First-principles data

Q: What does r2SCAN+D3(BJ) give for a 2D sheet of BiGaTe₃ (remark: doubtful)?
A: The ionization energy is 5.1 eV.

Q: What does RPBE give for VW₂ (Fmmm) (ε_biax = +0.8% in the (001) plane)?
A: The calculated band gap is 0.0 eV.

Task: estimate the DFT-LDA result for In₃Al₃As₂Sb₄ (P3m1) (remark: doubtful: it includes the strain energy of another functional's geometry).
Answer: formation energy -0.2 eV per atom

Task: estimate the DFT (PBEsol) result for Fe3PtB2 (Fmm2).
Answer: formation energy -0.3 eV per atom

Task: estimate the DFT (r2SCAN) result for CuSnCd₂Se₄ (C2/m) (at 12 GPa).
Answer: density of states within about 0.2 eV of the Fermi level 0.254 states/eV per atom

Task: estimate the DFT (PBEsol) result for monoclinic AlNbO₄ (uniaxially strained by +0.5% along [001]).
Answer: hole mass (harmonic mean over directions) 2.834 m_e, energy relative to the unstrained cell 0.205 meV/atom and uniaxial stress, positive in tension 1.233 GPa

Q: What does PET-OMat-S (machine-learned potential) give for Mo₃RuPt₂Si₃ (P3m1)?
A: The volume is 17 Å³ per atom.

Measurements on unstrained BiSbSe2Te (tetradymite solid solution, R-3m) find a band gap of 0.3 eV (77 K, scanning tunneling spectroscopy).
Q: What does HSE06@PBE give for BiSbSe₂Te (R3m) (uniaxially strained by -1% along [11̄00]) (remark: doubtful: the gap is so narrow that the bands may be crossed or inverted)?
A: The calculated smallest direct gap is 0.057 eV.

Task: estimate the DFT (PBE) result for ZrHfCu2 (Pmma) (at 16 GPa).
Answer: calculated band gap 0.0 eV

Task: estimate the DFT (PBE) result for L12 Fe₃Pd.
Answer: density of states within about 0.2 eV of the Fermi level 1.086 states/eV per atom, mean Fermi velocity 3.191 10⁵ m/s, spin polarisation near the Fermi level -67.72 % and largest spin moment on one atom 2.699 μB

Task: estimate the GFN1-xTB (tight binding) result for WMoSe₄ (P6̄m2) (ε_biax = +2% in the (0001) plane) (remark: doubtful: it relaxed to a cell whose proportions differ from the given one's by over 8%).
Answer: lowest optical phonon at the zone centre (negative if imaginary) 18.10 cm⁻¹

Q: What does PBE0@PBE give for MgGeO₂ (P4mm)?
A: The calculated band gap is 2.9 eV.

Q: What does DFT (PBE) give for Pb₂HfTiO₆ (Pmm2) (ε_biax = -3% in the (001) plane)?
A: The volume is 14 Å³ per atom.

Task: estimate the DFT (PBE) result for SrAl₂HfO₆ (Imm2) (ε_biax = +1.6% in the (001) plane).
Answer: lattice constant a 5.463 Å, lattice constant b 7.629 Å, lattice constant c 5.205 Å, density 6.370 g/cm³, mean distance to the nearest neighbour 1.977 Å and shortest distance from Sr to its first shell of neighbours 2.321 Å

Task: estimate the DFT (PBEsol) result for TiNbN₂ (Pmm2).
Answer: transverse speed of sound in a polycrystal 5.189 km/s and elastic Debye temperature 793.0 K

Task: estimate the DFT (PBE) result for MgZnSe₂ (P3m1) (uniaxially strained by +2.25% along [112̄0], zero transverse strain).
Answer: hole mass (harmonic mean over directions) 0.348 m_e, energy relative to the unstrained cell 2.835 meV/atom and uniaxial stress, positive in tension 1.665 GPa

When unstrained Mn2TiO4 (spinel, Fd-3m) is measured, the saturation moment per atom is 0.0643 μB.
Q: What does WC give for Mn₂TiO₄ (Fd3̄m) (same cell size and shape as Fe₂TiO₄)?
A: The magnetic moment is 1.4 μB per atom.

Experimentally, MgZnO2 (alloy, P63mc) has a band gap of 4.5 eV (film).
Q: What does DFT (r2SCAN) give for MgZnO2 (R3m) (+3% biaxial strain in the (0001) plane)?
A: The calculated smallest direct gap is 2.030 eV.

Task: estimate the DFT-LDA result for Mn₂PBr (P3m1).
Answer: magnetic moment 0.1 μB per atom

Task: estimate the DFT (PBEsol) result for VPtNi (C2/c) (ε_biax = +1.2% in the (001) plane).
Answer: longest distance from Pt to its first shell of neighbours 2.735 Å and strain normal to the (001) plane -0.765 %

When unstrained Ba3SrNb2O9 (P63/mmc) is measured, the volume is 16.33 Å³/atom (diffraction).
Task: estimate the DFT (r2SCAN) result for Ba3SrNb2O9 (P63/mmc) (-1.5% biaxial strain in the (0001) plane).
Answer: volume 16 Å³ per atom

Q: What does DFT (PBE) give for BaSrZr₂O₆ (Pmm2) (ε_biax = -0.75% in the (001) plane)?
A: The volume is 15 Å³ per atom.

In the lab, AlN (P63mc) shows a band gap of 6.02 eV.
Q: What does hybrid DFT (HSE06) give for wurtzite AlN (P63mc)?
A: The calculated smallest direct gap is 5.554 eV.

Experimentally, unstrained LaSn3 (Pm-3m) has a volume of 27.34 Å³/atom (diffraction).
Task: estimate the DFT-LDA result for L12 LaSn₃ (Pm3̄m) (uniaxially strained by +0.75% along [001]).
Answer: volume 26 Å³ per atom

Q: What does PBE+D4 give for Al₄TeSe₂S (P3m1)?
A: The volume is 25 Å³ per atom.

Task: estimate the MACE-MPA-0 (machine-learned potential) result for SrNi₂Ag₃ (P6/mmm) (ε_biax = -0.5% in the (0001) plane).
Answer: energy relative to the unstrained cell 0.316 meV/atom and mean in-plane stress, positive in tension -0.530 GPa

Q: What does DFT (PBE) give for InAlP2 (P3m1) (+1% biaxial strain in the (0001) plane) (remark: doubtful)?
A: The mean electronic relative permittivity is 9.364.

Task: estimate the DFT-LDA result for LiCaP (P6̄2m).
Answer: electron effective mass 0.35 electron masses

Q: What does DFT-LDA give for LaLuAl2O6 (P-3m1) (remark: doubtful: it includes the strain energy of another functional's geometry)?
A: The formation energy is -3.4 eV per atom.

Task: estimate the DFT-LDA result for Sn₂GeSi₇ (Imm2) (+4.5% [001]/[100] shear strain).
Answer: energy relative to the unstrained cell 8.572 meV/atom and shear stress 2.793 GPa

Q: What does SevenNet-l3i5+D3(BJ) (machine-learned potential) give for Sr3HfTiO7 (I4mm) (+2.4% biaxial strain in the (001) plane)?
A: The energy relative to the unstrained cell is 13.84 meV/atom and the mean in-plane stress, positive in tension is 6.346 GPa.

Q: What does DFT-LDA give for Pb5SiC2 (P3m1)?
A: The density of states within about 0.2 eV of the Fermi level is 0.467 states/eV per atom.